{"compound": "ordered Zr0.5Ti0.5N", "space_group": "P-3m1, trigonal", "method": "DFT-PBEsol", "N(E) within ~0.4 eV of EF [states/eV per atom]": 0.362}
{"compound": "TiNb3C2N2", "space_group": "I4/mmm, tetragonal", "system": "Hf_{Nb} (next to 2 C and 4 N), 1 in every 12 substituted", "method": "DFT-r2SCAN", "N(E) within ~0.4 eV of EF [states/eV per atom]": 0.391}
{"compound": "Li3LaAs2 (lithium lanthanum arsenide)", "space_group": "P-3m1, trigonal", "system": "(10-10) surface plane, 11.2 Å thick film", "method": "DFT-PBEsol", "surface energy per unit area [J/m2]": 1.2}
{"compound": "PtNi2CuAl2", "space_group": "P4mm", "system": "(110) surface, 4.1 Å film", "method": "WC", "remark": "doubtful: it includes the strain energy of another functional's geometry", "surface energy per unit area [J/m2]": 1.9}
{"compound": "MoO3-II", "space_group": "P21/m", "system": "Mg substituting for Mo, 1 in 8", "method": "DFT-r2SCAN", "calculated widest band gap in the vicinity of the Fermi level [eV]": 2.054, "calculated gap between the highest occupied and lowest unoccupied levels [eV]": 2.054, "experimental value": "undoped MoO3 (orthorhombic, Pnma): band gap = 3.03 eV (powder, UV-vis diffuse reflectance)"}
{"compound": "TaSi3C4", "space_group": "Amm2, orthorhombic", "system": "Sc_{Ta}, 1 in every 4 substituted", "method": "r2SCAN+SOC", "remark": "doubtful: it includes the strain energy of another functional's geometry", "substitution energy E_sub [eV]": -1.5}
{"compound": "calcium orthostannate (Ca2SnO4)", "space_group": "Pbam, orthorhombic", "system": "C_{O} (5-fold site), 1 in every 32 substituted", "method": "rev-vdW-DF2", "net spin magnetisation per cell [Bohr magnetons]": 2, "largest on-site spin moment [Bohr magnetons]": 0.789}
{"compound": "Nb2Pt2S7Br", "space_group": "P3m1, trigonal", "system": "middle pair", "method": "rev-vdW-DF2", "remark": "doubtful: the average over energy may be far from the value at the Fermi level itself, and can even change the other way", "N(E) within ~0.4 eV of EF [states/eV per atom]": 0.411}
{"compound": "Ge2SbS3", "space_group": "P-1, triclinic", "method": "rVV10", "N(E) within ~0.4 eV of EF [states/eV per atom]": 0.208}
{"compound": "InSb-IV", "space_group": "Cmcm", "system": "Mo substituting for In (site 1 of 2), 1 in 12", "method": "PET-OMat-S (machine-learned potential)", "substitution energy E_sub [eV]": 2.2}
{"compound": "Ag2CuAlSe4 (silver copper aluminum selenide)", "space_group": "I-4, tetragonal", "system": "neutral O_{i}, 32-atom host supercell", "method": "r2SCAN+D3(BJ)-ATM", "N(E) within ~0.4 eV of EF [states/eV per atom]": 0.617}
{"compound": "ScHfTi2Sb2", "space_group": "I4mm", "system": "(100) surface, 5.9 Å film", "method": "DFT-HSE06", "remark": "doubtful: it includes the strain energy of another functional's geometry", "surface energy per unit area [J/m2]": 1.7}
{"compound": "ordered Ta0.5Nb0.5Ru2Co", "space_group": "Pmm2, orthorhombic", "system": "neutral Co_{Ta}, 32-atom host supercell", "method": "DFT-PBEsol", "N(E) within ~0.4 eV of EF [states/eV per atom]": 1.156, "spin polarization P close to the Fermi level [%]": 0.11, "net spin magnetisation per cell [Bohr magnetons]": 1.148, "largest on-site spin moment [Bohr magnetons]": 0.831}
{"compound": "VW2Si6", "space_group": "I4/mmm", "system": "(110) surface, 9.0 Å film", "method": "DFT-HSE06", "calculated Eg [eV]": 0.0}
{"compound": "Li2TeCl6", "space_group": "P-31m, trigonal", "system": "two-dimensional crystal, 2L", "method": "r2SCAN+D3(BJ)-ATM", "cleaving energy [J/m2]": 0.2}
{"compound": "SnPtS2Se2", "system": "neutral V_{Sn} in a sheet, 36-atom host supercell", "method": "DFT-HSE06", "remark": "doubtful", "valence band maximum below the vacuum level [eV]": 5.7}
{"compound": "hexagonal BaBr2", "space_group": "P-62m", "system": "(10-10) surface, 7.3 Å film", "method": "DFT-HSE06", "surface energy per unit area [J/m2]": 0.2}
{"compound": "Sr2AgAuO4 (strontium silver gold oxide)", "space_group": "C2/m, monoclinic", "system": "neutral F_{i}, 24-atom host supercell, chemical potentials taken from the elemental phases", "method": "r2SCAN+D3(BJ)", "remark": "doubtful: it includes the strain energy of another functional's geometry", "E_f [eV]": -1.5}
{"compound": "Au3Te6BrCl2", "space_group": "P1, triclinic", "method": "rVV10", "ΔEf [eV atom⁻¹]": -0.3}
{"compound": "Co5Ni2Ge4 (cobalt nickel germanide)", "space_group": "P3m1, trigonal", "system": "Ga_{Co} (next to 7 Co, 6 Ge and 1 Ni), 1 in every 15 substituted", "method": "optPBE-vdW", "remark": "doubtful: it includes the strain energy of another functional's geometry", "substitution energy E_sub [eV]": 0.2}
{"compound": "Ca3N2", "space_group": "P-3m1", "system": "(11-20) surface, 9.6 Å film", "method": "DFT-r2SCAN", "electron affinity (EA) [eV]": 2.0}
{"compound": "gamma′-TiCo3", "system": "Ge_{Co}, 1 in every 24 substituted", "method": "DFT-PBEsol", "remark": "doubtful", "N(E) within ~0.4 eV of EF [states/eV per atom]": 1.250, "spin polarization P close to the Fermi level [%]": -17.19, "net spin magnetisation per cell [Bohr magnetons]": 5.967, "largest on-site spin moment [Bohr magnetons]": 0.503}
{"compound": "Hf4NiSi (hafnium nickel silicide)", "space_group": "P4/mcc, tetragonal", "system": "neutral Hf_{Ni}, 24-atom host supercell, chemical potentials taken from the elemental phases", "method": "r2SCAN+rVV10", "remark": "doubtful: it includes the strain energy of another functional's geometry", "E_f [eV]": 2.3}
{"compound": "In7Al", "space_group": "Fm-3m", "system": "neutral In vacancy (next to 2 Al and 10 In), 32-atom cell, Al-rich", "method": "DFT-PBEsol", "remark": "doubtful", "E_f [eV]": 0.2}
{"compound": "Mg3MnN3 (magnesium manganese nitride)", "space_group": "P-3, trigonal", "method": "DFT (LDA)", "largest on-site spin moment [Bohr magnetons]": 1.854}
{"compound": "AgZnGa intermetallic", "space_group": "P3m1, trigonal", "method": "DFT (LDA)", "N(E) within ~0.2 eV of EF [states/eV per atom]": 0.313, "average Fermi velocity [10⁵ m/s]": 10.24}
{"compound": "CrTi2Ge2 (chromium titanium germanide)", "space_group": "P4/mbm, tetragonal", "system": "W_{Ti}, 1 in every 12 substituted", "method": "rev-vdW-DF2", "remark": "doubtful: it includes the strain energy of another functional's geometry", "substitution energy E_sub [eV]": 2.0}
{"compound": "cesium tetraiodomercurate (Cs2HgI4)", "space_group": "P2_1, monoclinic", "system": "Te_{I} (site 3 of 4), 1 in every 16 substituted", "method": "DFT-r2SCAN", "average distance from the dopant site to its nearest neighbor [Å]": 2.703, "volume change per atom [%]": -2.576}
{"compound": "In2Ga2BAs5", "space_group": "I-4m2, tetragonal", "system": "Te_{B}, 1 in every 5 substituted", "method": "DFT-r2SCAN", "remark": "doubtful", "substitution energy E_sub [eV]": -1.5}
{"compound": "Na2HSI", "space_group": "P21/m", "system": "Cl substituting for S, 1 in 8", "method": "DFT-r2SCAN", "net spin magnetisation per cell [Bohr magnetons]": 1}
{"compound": "ZrAgCu", "space_group": "P-6m2", "system": "neutral C interstitial, 36-atom cell", "method": "HISS", "N(E) within ~0.4 eV of EF [states/eV per atom]": 0.470}
{"compound": "Te2As2S", "space_group": "P-1", "system": "sheet, 1 layer", "method": "r2SCAN+D3(BJ)-ATM", "calculated Eg [eV]": 0.5}